Simulation summary

According to HSE06, Li2In2GeS6 in #9 has a volume of 23.2 Å^3/atom. Experimentally, it has a volume of 22.29 Å³/atom (296 K, diffraction). At the HSEsol level, Ce3Al in P63/mmc shows a volume of 29.0 Å^3/atom. When Ce3Al (P63/mmc) is measured, the volume is 29.27 Å³/atom (diffraction). At the optB86b-vdW level, CsCl-type RuAl shows a volume of 13.4 Å^3/atom. Experiment gives RuAl (Pm-3m) a volume of 13.39 Å³/atom (diffraction). At the r2SCAN+rVV10 level, NaSmP2S6 in #14 shows a volume of 21.7 Å^3/atom. Experiment gives it a volume of 21.80 Å³/atom (diffraction). At the PBEsol level, Cu2CdSiS4 in Pmn21 shows a volume of 18.7 Å^3/atom. As measured, it has a volume of 19.24 Å³/atom (diffraction). According to optB86b-vdW, rock-salt LaSe has a volume of 27.9 Å^3/atom. In experiments on LaSe (Fm-3m), the volume is 27.82 Å³/atom (diffraction). According to optB88-vdW, dimorphite (As4S3) in #62 has a volume of 26.8 Å^3/atom. In the lab, it shows a volume of 26.28 Å³/atom (diffraction). According to vdW-DF-cx, MgAgAs-type ErPdSb has a volume of 22.6 Å^3/atom. According to optB86b-vdW, BiMn2O5 in Pbam has a volume of 11.5 Å^3/atom. Measurements on it find a volume of 11.59 Å³/atom (diffraction). According to revPBE, X2-Y2SiO5 in C2/c has a volume of 14.1 Å^3/atom. In experiments on it, the volume is 13.32 Å³/atom (diffraction). According to r2SCAN+D3, Na2O2 in P-62m has a volume of 11.9 Å^3/atom. In experiments on Na2O2 (P-62m), the volume is 12.40 Å³/atom (diffraction). According to revPBE, CsBi3Se5 in #62 has a volume of 35.9 Å^3/atom. As measured, it has a volume of 32.86 Å³/atom (293 K, diffraction). At the r2SCAN level, Cr2SiO4 in Fddd shows a volume of 10.9 Å^3/atom. Experiment gives it a volume of 10.89 Å³/atom (diffraction). According to PBEsol, YCrO4 in I41/amd has a volume of 13.0 Å^3/atom. Experimentally, it has a volume of 13.17 Å³/atom (diffraction). At the PBEsol level, LiBH4 in Pnma shows a volume of 8.3 Å^3/atom. According to revPBE, MnB4 in #14 has a volume of 7.3 Å^3/atom. In experiments on MnB4 (C2/m), the volume is 7.33 Å³/atom (diffraction). According to revPBE, InSb2S4Cl in #12 (remark: it relaxed far from the starting structure) has a volume of 33.9 Å^3/atom. Measurements on InSb2S4Cl (C2/m) find a volume of 24.32 Å³/atom (293 K, diffraction). At the optB86b-vdW level, epsilon-TeI4 shows a volume of 41.6 Å^3/atom. According to revPBE+D3, SrBi2Nb2O9 in Cmc21 has a volume of 13.7 Å^3/atom. In the lab, SrBi2Nb2O9 (Cmc21) shows a volume of 13.53 Å³/atom (diffraction). According to rev-vdW-DF2, α-Mn2SiO4 has a volume of 11.5 Å^3/atom. Experimentally, Mn2SiO4 (Pnma) has a volume of 11.62 Å³/atom (diffraction). At the r2SCAN level, LuNi in Pnma shows a volume of 18.5 Å^3/atom. According to optB86b-vdW, Pt5Se4 in P21/c has a volume of 18.9 Å^3/atom. When it is measured, the volume is 18.35 Å³/atom (diffraction). At the revPBE level, YbAs in #225 shows a volume of 25.2 Å^3/atom. In the lab, it shows a volume of 23.12 Å³/atom (diffraction). At the vdW-DF2 level, IrSe2 in Pnma shows a volume of 22.4 Å^3/atom. Experimentally, it has a volume of 19.35 Å³/atom (diffraction). According to revPBE, C15 ZrMo2 in Fd-3m has a volume of 18.6 Å^3/atom. In experiments on it, the volume is 18.15 Å³/atom (diffraction). According to PBEsol, chalcopyrite CuAlSe2 in #122 has a volume of 21.3 Å^3/atom. When it is measured, the volume is 21.54 Å³/atom (diffraction). At the HSE06+D3 level, tetragonal CeC2 in I4/mmm shows a volume of 15.6 Å^3/atom. In experiments on it, the volume is 16.21 Å³/atom (diffraction). At the PBEsol level, alamosite (PbSiO3) shows a volume of 14.9 Å^3/atom. As measured, it has a volume of 14.93 Å³/atom (diffraction). According to r2SCAN+D4, hexagonal YSi2 has a volume of 18.9 Å^3/atom. When it is measured, the volume is 17.53 Å³/atom (diffraction). At the vdW-DF-cx level, alpha-quartz GeO2 shows a volume of 13.4 Å^3/atom. Experiment gives it a volume of 13.53 Å³/atom (diffraction). According to r2SCAN+D4, spinel MnV2O4 has a volume of 10.8 Å^3/atom. As measured, it has a volume of 11.04 Å³/atom (diffraction). At the r2SCAN-L level, thiospinel ZnCr2S4 shows a volume of 17.8 Å^3/atom. Experiment gives it a volume of 17.78 Å³/atom (diffraction).